{"formula": "MnCN2", "sg": "R-3m, rhombohedral", "xc": "HSE06", "calculated largest E_g near the Fermi energy [eV]": 3.327, "calculated energy gap between occupied and unoccupied states [eV]": 3.327, "maximum spin magnetic moment on a single atom [μ_B]": 4.422, "lab value": "band gap = 3.4 eV (powder, 295 K, N K-edge X-ray emission and absorption)"}